First-principles data

MoVSe4 (space group Pmma), Cl substituting for Se (next to 1 Mo and 2 V), 6.25% Cl / PBEsol+DMFT / largest screened d-shell local moment in the paramagnetic phase 0.484 μB / highest instantaneous on-site magnetic moment of the d electrons 1.904 μB
ThPt<sub>2</sub>(0 0 1) slab (space group I4/mmm), 21.5 Å thick / HSE06 hybrid DFT / DOS near E<sub>F</sub> (about ±0.2 eV) 0.266 states/eV per atom
Mg<sub>5</sub>Rh<sub>6</sub>Bi(0 1 0) slab (space group Cmmm), 6.6 Å thick / HSE06 hybrid DFT / theoretical band-gap energy 0.00 eV
Nb3Mo2 (space group I4/mmm), Mn substituting for Mo, 1 in 10 / r2SCAN meta-GGA / lattice constant a 3.217 Å / unit cell dimension c 16.17 Å / avg. dopant–NN distance (8 neighbors) 2.742 Å / volume change per atom -1.050 %
orthorhombic MgSiN<sub>2</sub> (space group Pna2<sub>1</sub>), Cl-for-N substitution (site 2 of 2), 1 out of 16 / RS-DDH / theoretical largest gap near E<sub>F</sub> 2.921 eV / theoretical energy separation between the highest filled and lowest empty states 2.731 eV [observed: undoped MgSiN2 (Pna21): band gap = 5.6 eV (X-ray emission and absorption)]
Ca<sub>2</sub>RuRhO<sub>6</sub>(1 1 0) slab (space group C2/m), 8.9 Å thick / HSE06 hybrid DFT / largest local spin magnetic moment μ<sub>spin</sub> 1.254 μB
TiMo<sub>8</sub>(1 0 0) slab (space group I4/mmm), 9.4 Å thick / vdW-DF3-opt1 / theoretical band-gap energy 0.00 eV
MgCdSTe(11-20) slab (space group R3m), 4.3 Å thick / DFT (PBEsol) / IP 5.92 eV
AgCu (space group P4/mmm), (110) surface, 6.1 Å film / DFT (PBEsol) / E<sub>vac</sub> − E<sub>F</sub> 4.63 eV
Cu<sub>3</sub>Ge(1 1 1) slab (space group Pm-3m), 14.8 Å thick / r2SCAN meta-GGA / surface energy 0.99 J/m2
B1 TaC / LAK / V/N 11.3 A^3/atom [observed: volume = 11.04 Å³/atom (diffraction)]
Mn<sub>5</sub>Ga<sub>6</sub>(0 1 0) slab (space group Immm), 9.2 Å thick / BEEF-vdW (remark: doubtful: it includes the strain energy of another functional's geometry) / surface energy 1.50 J/m2
Mg2ZrO4 (space group C2/m) / DFT (PBEsol) / lowest optical phonon frequency at Γ (imaginary shown as negative) 151.3 cm-1
Sr<sub>2</sub>RhPtN (space group P4/mmm), P-for-N substitution, 1 out of 6 / MACE-MPA-0 (machine-learned potential) / ΔE<sub>sub</sub> 0.43 eV
HfMoSb<sub>4</sub> (space group Cm) / DFT (PBEsol) / formation energy per atom -0.26 eV/atom
Cu<sub>2</sub>PdGeSe<sub>4</sub> (space group I-42m), P-for-Se substitution, 1 out of 16 / DFT (PBEsol) / DOS near E<sub>F</sub> (about ±0.4 eV) 0.538 states/eV per atom
BaTi<sub>2</sub>HfO<sub>6</sub> (space group Pmn2<sub>1</sub>), Rb-for-Ba substitution, 1 out of 4 / r2SCAN+D3(BJ)-ATM / theoretical largest gap near E<sub>F</sub> 2.760 eV / theoretical energy separation between the highest filled and lowest empty states 0.000 eV
CaAsP (space group Pm) / DFT (PBEsol) / Poisson's ratio from the Hill-averaged bulk and shear moduli 0.283 / longitudinal wave velocity of the polycrystalline aggregate 4.725 km s⁻¹ / transverse elastic wave velocity in the polycrystal 2.599 km s⁻¹ / elastic Debye temperature θ<sub>D</sub> 313.9 K
Y5ZrSb6 (space group C2/m), (010) surface, 12.8 Å film / r2SCAN+SOC / E<sub>vac</sub> − E<sub>F</sub> 3.55 eV
MgPb2Se3 (space group P-3m1), (10-10) surface, 3.6 Å film / WC / E<sub>vac</sub> − E<sub>CBM</sub> 3.78 eV
Ag<sub>4</sub>Cu<sub>5</sub>(0 0 1) slab (space group P-1), 11.6 Å thick / DFT (PBEsol) / E<sub>vac</sub> − E<sub>F</sub> 4.25 eV
KFeAs (space group P4/nmm) / SCAN+rVV10 / DOS near E<sub>F</sub> (about ±0.2 eV) 0.600 states/eV per atom / spin polarization P close to the Fermi level -2.49 % / largest local spin magnetic moment μ<sub>spin</sub> 2.016 μB
Sc<sub>6</sub>CN<sub>2</sub>, (100) slab, roughly 14 angstroms thick, using the ordered phase's crystallographic axes / HSE06 hybrid DFT / DOS near E<sub>F</sub> (about ±0.2 eV) 0.493 states/eV per atom
AlBiS<sub>2</sub>(0 1 0) slab (space group P2/c), 10.5 Å thick / rev-vdW-DF2 (remark: doubtful: it includes the strain energy of another functional's geometry) / surface energy 0.63 J/m2
Zn2GaPN4 (space group I-4), (100) surface, 11.1 Å film / DFT-LDA / E<sub>vac</sub> − E<sub>CBM</sub> 5.71 eV
MnAu<sub>12</sub>Ag<sub>3</sub> (space group P4/mmm), In-for-Ag substitution (site 1 of 2), 1 out of 6 / DFT (PBEsol) / DOS near E<sub>F</sub> (about ±0.4 eV) 0.328 states/eV per atom / spin polarization P close to the Fermi level -10.51 % / net spin magnetisation per cell 8.937 μB / largest local spin magnetic moment μ<sub>spin</sub> 4.173 μB
TiNiCu<sub>4</sub>Al<sub>2</sub> (space group Pmmm), neutral antisite Ni on the Ti sublattice, supercell of 32 atoms / DFT-LDA / DOS near E<sub>F</sub> (about ±0.4 eV) 0.548 states/eV per atom
η-Ta<sub>2</sub>N<sub>3</sub> / r2SCAN meta-GGA / theoretical band-gap energy 0.00 eV
Ge<sub>2</sub>Bi<sub>2</sub>S<sub>2</sub>Te<sub>3</sub> (space group R3m) / rVV10 / theoretical largest gap near E<sub>F</sub> 0.445 eV / theoretical energy separation between the highest filled and lowest empty states 0.445 eV
Hf<sub>5</sub>S<sub>2</sub>Se<sub>6</sub>Te<sub>2</sub> (space group P3m1), As-for-Te substitution (site 1 of 2), 1 out of 6 / rev-vdW-DF2 / DOS near E<sub>F</sub> (about ±0.4 eV) 0.165 states/eV per atom
Mg5MnPt6 (space group Immm), (001) surface, 18.7 Å film / HSE06 hybrid DFT / E<sub>vac</sub> − E<sub>F</sub> 3.99 eV
PrNi2 (space group Fd-3m) / mBEEF / DOS near E<sub>F</sub> (about ±0.4 eV) 1.487 states/eV per atom / spin polarization P close to the Fermi level 69.26 % / largest local spin magnetic moment μ<sub>spin</sub> 2.207 μB